When Ga3B3N5As in P3m1, no. 156 (-2.4% biaxial strain parallel to (0001), zero out-of-plane strain) is calculated with DFT-LDA (remark: doubtful), the average DOS within approximately ±0.4 eV of the Fermi level is 0.116 states/eV per atom. When Mn3SnN in R-3m, no. 166 (P = 12 GPa) is calculated with GGA-PBE, the average DOS within approximately ±0.4 eV of the Fermi level is 0.835 states/eV per atom and the highest spin moment of any atom is 1.421 μ_B. When Mn3SnN (T1 tetragonal (c/a > 1)) at ambient pressure is measured, the ordered moment is 3.5 μB (for Mn, Mn(III) site, approximate, preliminary data, neutron diffraction). When Ti2NbVO8 in Cmm2, no. 35 is calculated with RPBE, the average DOS within approximately ±0.4 eV of the Fermi level is 0.379 states/eV per atom, the near-EF spin polarization is 79.00 % and the highest spin moment of any atom is 1.481 μ_B. We ran WC on FeCoNi2 in Pmm2, no. 25 (biaxial ε∥ = +2.4%, (010) plane) and found that its average DOS within approximately ±0.4 eV of the Fermi level is 0.836 states/eV per atom, its near-EF spin polarization is -53.15 % and its highest spin moment of any atom is 2.855 μ_B. We ran LDA (VWN) on MnCoSi in Pnma and found that its average DOS within approximately ±0.4 eV of the Fermi level is 0.849 states/eV per atom, its near-EF spin polarization is -10.98 % and its highest spin moment of any atom is 2.538 μ_B. When MnCoSi (Pnma) is measured, the ordered moment is 2.2 μB (for Mn, roughly, in the non-collinear state). We ran GGA-PBEsol on TiNb3O8 in Immm, no. 71 (P = 16 GPa) and found that its average DOS within approximately ±0.4 eV of the Fermi level is 0.477 states/eV per atom. We ran DFT-LDA on Ta3W2Cr3N4 in P4mm, no. 99 and found that its average DOS within approximately ±0.4 eV of the Fermi level is 0.391 states/eV per atom. When Zr2TiN3 in C2/m, no. 12 (C2/m ordering, 44% unlike pairs) is calculated with GGA-PBEsol, the average DOS within approximately ±0.4 eV of the Fermi level is 0.373 states/eV per atom. We ran GGA-PBEsol on ZrTiSi2 in Pm, no. 6 and found that its average DOS within approximately ±0.4 eV of the Fermi level is 0.367 states/eV per atom. We ran DFT-LDA on Cu2NiTi3S8 in R-3m (-0.8% biaxial strain in the (0001) plane) and found that its average DOS within approximately ±0.4 eV of the Fermi level is 0.481 states/eV per atom and its highest spin moment of any atom is 0.000 μ_B. When Cu2In2O5 in P63/mmc, no. 194 is calculated with RPBE, the average DOS within approximately ±0.4 eV of the Fermi level is 0.516 states/eV per atom, the near-EF spin polarization is -59.34 % and the highest spin moment of any atom is 0.568 μ_B. When Bi2TaNb3Ge4Sb2 in I4mm, no. 107 is calculated with r2SCAN+rVV10, the average DOS within approximately ±0.4 eV of the Fermi level is 0.264 states/eV per atom. We ran GGA-PBEsol on InGaSeTe in P4/mbm, no. 127 and found that its average DOS within approximately ±0.4 eV of the Fermi level is 0.074 states/eV per atom. When Pt2AlO4 in Fd-3m, no. 227 (lattice parameters set to Ni2AlO4 values) is calculated with DFT-LDA, the average DOS within approximately ±0.4 eV of the Fermi level is 0.784 states/eV per atom. When Pd5Al3 in Pbam, no. 55 (+3% biaxial strain parallel to (010), zero out-of-plane strain) is calculated with GGA-PBE, the average DOS within approximately ±0.4 eV of the Fermi level is 0.343 states/eV per atom. We ran r²SCAN on Ta3VS10 in P4mm, no. 99 and found that its average DOS within approximately ±0.4 eV of the Fermi level is 0.363 states/eV per atom, its near-EF spin polarization is 39.72 % and its highest spin moment of any atom is 1.348 μ_B. When Zr2TiSnS8 in P2/m is calculated with DFT-LDA, the average DOS within approximately ±0.4 eV of the Fermi level is 0.152 states/eV per atom, the modulus of rigidity (Hill average) is 29.00 GPa and the Hill Young's modulus EH is 72.07 GPa. We ran r²SCAN on Nb3MoCo12 in P4/mmm, no. 123 and found that its average DOS within approximately ±0.4 eV of the Fermi level is 0.834 states/eV per atom. We ran GGA-PBE on Sn5Si3 in P3m1 and found that its average DOS within approximately ±0.4 eV of the Fermi level is 0.130 states/eV per atom. We ran vdW-DF on Mo3ReS8 in P-6m2, no. 187 and found that its average DOS within approximately ±0.4 eV of the Fermi level is 0.260 states/eV per atom. When Pt4Bi7Sb in R3 is calculated with PW91, the average DOS within approximately ±0.4 eV of the Fermi level is 0.390 states/eV per atom. When Cu2SSe in P3m1, no. 156 (biaxial ε∥ = -1.5%, (0001) plane) is calculated with DFT-LDA, the average DOS within approximately ±0.4 eV of the Fermi level is 0.298 states/eV per atom, the energy relative to the unstrained structure is 5.005 meV/atom and the average in-plane stress (σxx + σyy)/2 (tensile > 0) is -2.996 GPa. When CsMn2P2 in I4/mmm, no. 139 (spin-paired calculation) is calculated with GGA-PBEsol, the average DOS within approximately ±0.4 eV of the Fermi level is 1.367 states/eV per atom and the energy relative to the FM-initialized state is 218.6 meV per Mn atom. We ran r²SCAN on WMoN2 in Cc (-2% biaxial strain in the (001) plane) and found that its average DOS within approximately ±0.4 eV of the Fermi level is 0.363 states/eV per atom and its average in-plane stress (σxx + σyy)/2 (tensile > 0) is -11.83 GPa.